Calculated properties

Compound  Symmetry  experiment  Method  Calculated VBM–CBM gap [eV]
B20 PtAl  -  band gap 0 eV (cubic chiral B20 (FeSi type), metallic, no gap)  r2SCAN+rVV10  0.0
barium calcium oxide (BaCa3O4)  Pm-3m, no. 221  -  rSCAN  2.7